Computed values

CdZnTe2 in Pmm2, +1.5% biaxial strain in the (001) plane
functional: PBE
cell volume per atom: 33.2 Å³/atom

ordered MgS0.5Se0.5 in P4/mmm, no. 123, -1.5% [110] uniaxial strain
functional: PBE
cell volume per atom: 19.7 Å³/atom

C1 Cr1 Ti1 in R3m, no. 160
functional: MACE-MPA-0 (machine-learned potential)
cell volume per atom: 11.0 Å³/atom

Ba2 Fe1 Nb1 O6 in P4/mmm, no. 123
functional: SevenNet-l3i5 (machine-learned potential)
cell volume per atom: 14.0 Å³/atom

Cl1 Cu3 S3 Te1 in R3m, no. 160, (0001) plane strained biaxially by +0.8%
functional: SevenNet-0 (machine-learned potential)
cell volume per atom: 20.7 Å³/atom
lab value: unstrained Cl1 Cu3 S3 Te1 (R3m): volume = 20.25 Å³/atom (diffraction)

Hf1 O8 Ta1 Ti2 in Pmmm, no. 47, (001) plane strained biaxially by +0.5%
functional: r²SCAN
cell volume per atom: 11.5 Å³/atom

Ba2 O6 Sn1 Ti1 in Pmm2, no. 25, at 3 gigapascals
functional: rigid-ion Morse (force field)
remark: doubtful
cell volume per atom: 13.2 Å³/atom

rock-salt HfN in Fm-3m, -0.5% biaxial strain in the (001) plane
functional: PET-OMat-S (machine-learned potential)
cell volume per atom: 11.6 Å³/atom
lab value: unstrained HfN (Fm-3m): volume = 11.53 Å³/atom (diffraction)